First-principles data

When SrPdPt in Imma is calculated with WC (remark: doubtful: it includes the strain energy of another functional's geometry), the formation energy referenced to the Fd-3m phases of SrPt2 and SrPd2 is -7.445 meV per atom.
When Ga4Al2P5As in Cm is calculated with PBEsol, the isotropic shear modulus μ (Hill approximation) is 47.70 GPa, the aggregate Young's modulus Y (VRH) is 120.0 GPa, the ν_H is 0.258 and the Vickers hardness (empirical model) is 7.203 GPa.
When a neutral O vacancy (VO) (site 3 of 5) in Hf1 O5 W1 in Pm, No. 6 (28-atom cell) is calculated with PW91, the DOS within ~0.4 eV of E_F is 0.169 states/eV per atom.
When the (010) surface of M'-YTaO4 in P2/c (11.1 Å film) is calculated with LDA, the VBM depth below vacuum is 7.7 eV.
When neutral Mo on the Ta site (MoTa) (next to 6 N) in C1 Mo1 N1 Ta1 in P-6m2, No. 187 (32-atom cell) is calculated with rSCAN, the DOS within ~0.4 eV of E_F is 0.387 states/eV per atom.
We ran PBE+D3(BJ) on Hf3 Se8 Ta1 in C2/m, No. 12 and found that its average interlayer distance d is 6.086 angstrom.
When the wurtzite ZnO(10-10) surface (11.2 Å film) is calculated with PBE+U, the VBM depth below vacuum is 6.2 eV. As measured, it has an ionisation energy of 7.82 eV ((10-10) face).
We ran SevenNet-l3i5 (machine-learned potential) on a substitutional C impurity at the N site (CN) (next to 1 Ge and 3 Si) in Ge1 N4 Si2 in Imma, No. 74 (1 in 16) and found that its substitution energy E_sub is 2.8 eV.
When the (010) surface of CrVP2 in Imm2 (6.3 Å film) is calculated with WC (remark: doubtful: it includes the strain energy of another functional's geometry), the specific surface energy is 2.8 J m-2.
When a sheet of YBr3 in C2/m (3 layers) is calculated with LDA, the VBM depth below vacuum is 7.4 eV.
We ran RPBE on Co3Ir in Pmm2 and found that its total magnetic moment per atom is 1.3 μ_B/atom.
When the (11-20) surface of Al2PAs in R3m (5.9 Å film) is calculated with PBE, the conduction band minimum below the vacuum level is 5.1 eV.